First-principles data

Task: estimate the HISS result for yttrium telluride (YTe) in #187.
Answer: volume per atom 29.3 Å³/atom
Experimentally, YTe (Fm-3m) has a volume of 28.30 Å³/atom (diffraction).

Q: What does r2SCAN meta-GGA give for MoCo3Si4 in R3 (-1% biaxial strain in the (0001) plane)?
A: The volume per atom is 11.6 Å³/atom.

Q: What does HSE06 hybrid DFT give for thortveitite-type In2Si2O7 (ε_biax = -1.5% in the (010) plane)?
A: The volume per atom is 11.8 Å³/atom.
In the lab, unstrained In2Si2O7 (C2/m) shows a volume of 11.89 Å³/atom (300 K, diffraction).

Task: estimate the HSE06 hybrid DFT result for Sr3Ga2As4 in C2/c (+1.6% biaxial strain in the (100) plane).
Answer: volume per atom 27.7 Å³/atom

Task: estimate the HSE06 hybrid DFT result for NbMoSi2C4 in #156.
Answer: volume per atom 11.9 Å³/atom

Task: estimate the TM result for Mo3NbCN3 in #38.
Answer: volume per atom 10.3 Å³/atom

Task: estimate the SOGGA result for molybdenum manganese sulfide (MoMn3S4) in #215 (remark: doubtful).
Answer: volume per atom 18.5 Å³/atom

Task: estimate the PET-OMat-S (machine-learned potential) result for manganese iron silicide (MnFe2Si) in #123.
Answer: volume per atom 10.8 Å³/atom
In experiments on MnFe2Si (Fm-3m), the volume is 10.92 Å³/atom (diffraction).

Q: What does DFT (PBEsol) give for Hf in #229?
A: The volume per atom is 21.4 Å³/atom.
Experiment gives Hf (P63/mmc) a volume of 22.35 Å³/atom (diffraction).

Q: What does HSE06 hybrid DFT give for Y4Zn4AlPb in P4/m (-2.4% biaxial strain in the (100) plane)?
A: The volume per atom is 22.0 Å³/atom.

Task: estimate the MACE-MPA-0+D3(BJ) (machine-learned potential) result for Sr4Te3 in R-3m (-2.4% uniaxial strain along [1-100]).
Answer: volume per atom 39.7 Å³/atom

Q: What does MACE-MPA-0+D3(BJ) (machine-learned potential) give for C3S8 in #2 (at a pressure of 3 GPa)?
A: The volume per atom is 17.7 Å³/atom.
In the lab, C3S8 (P-1) at ambient pressure shows a volume of 20.98 Å³/atom (diffraction).

Task: estimate the r2SCAN meta-GGA result for Ag3PS4 in #31.
Answer: volume per atom 21.3 Å³/atom
When it is measured, the volume is 21.32 Å³/atom (diffraction).

Task: estimate the r2SCAN+D3(BJ) result for C26H10F2N4S2 in #2 (remark: doubtful: the cell isn't fully relaxed).
Answer: volume per atom 11.0 Å³/atom
As measured, it has a volume of 11.63 Å³/atom (298 K, diffraction).

Q: What does DFT (PBEsol) give for LiGeP in R3m?
A: The volume per atom is 18.5 Å³/atom.

Task: estimate the DFT (PBEsol) result for Hg2Mn2STe3 in #47.
Answer: volume per atom 23.9 Å³/atom

Task: estimate the r2SCAN+D3(BJ) result for C14H14N4O6 in #2.
Answer: volume per atom 8.7 Å³/atom
When it is measured, the volume is 9.12 Å³/atom (100 K, diffraction).

Q: What does GFN1-xTB (tight binding) give for beryllium mercury telluride (Be4HgTe5) in #119?
A: The volume per atom is 23.3 Å³/atom.

Task: estimate the r2SCAN+rVV10 result for Bi3ScS3Te3 in #6.
Answer: volume per atom 29.5 Å³/atom

Task: estimate the DFT (PBEsol) result for ZrHfSi in I4/mmm.
Answer: volume per atom 18.7 Å³/atom

Task: estimate the r2SCAN meta-GGA result for Tl2AlF6 in C2/m.
Answer: volume per atom 14.9 Å³/atom

Task: estimate the PET-OMat-S (machine-learned potential) result for intermetallic Cr3Fe in #223.
Answer: volume per atom 11.3 Å³/atom

Q: What does PET-MAD-S 1.6 (machine-learned potential) give for intermetallic LaY5Bi6 in #12 (-1.6% axial strain in the [100] direction)?
A: The volume per atom is 32.3 Å³/atom.

Q: What does SevenNet-0+D3(BJ) (machine-learned potential) give for Ba2Zn2PAsO in #8?
A: The volume per atom is 21.8 Å³/atom.